Calculated properties

Calculations on tetragonal BeZnS2 (space group I-42d, #122) with PBEsol yield a bulk modulus B0 of 88 GPa. Calculations on tetragonal Tl2CdGeS4 (space group I-42m, #121) with LDA yield a bulk modulus B0 of 39 GPa. With PBEsol, we obtain for InGa2Se2 (space group R3m) a bulk modulus B0 of 45 GPa. Calculations on monoclinic Ta2Mn (space group P21/m, #11) with HISS yield a bulk modulus B0 of 218 GPa. Calculations on hexagonal FrYO2 (space group P63/mmc, #194) with HSE06 yield a bulk modulus B0 of 84 GPa. With PET-OMat-S (machine-learned potential), we obtain for LaAuZn2Ga (space group Imm2) a bulk modulus B0 of 76 GPa. Calculations on tetragonal NiInSn (space group I4/mmm, #139) with HSE06 yield a bulk modulus B0 of 90 GPa. Calculations on MgZnSe2 (space group R3m) with optPBE-vdW yield a bulk modulus B0 of 50 GPa. Calculations on monoclinic Ag2InAlS2Se2 (space group C2, #5) with PET-OMat-S (machine-learned potential) yield a bulk modulus B0 of 51 GPa. Calculations on orthorhombic YRhPtPd (space group Pmmm, #47) with PBEsol yield a bulk modulus B0 of 174 GPa. With HSE06, we obtain for monoclinic ordered InBr0.75Cl0.25 (space group Cm, #8) a bulk modulus B0 of 11 GPa. With PBEsol, we obtain for trigonal BaSi2 (space group P-3m1) a bulk modulus B0 of 57 GPa. As measured, BaSi2 (Pnma) has a bulk modulus of 27.94 GPa (powder, high-pressure X-ray diffraction).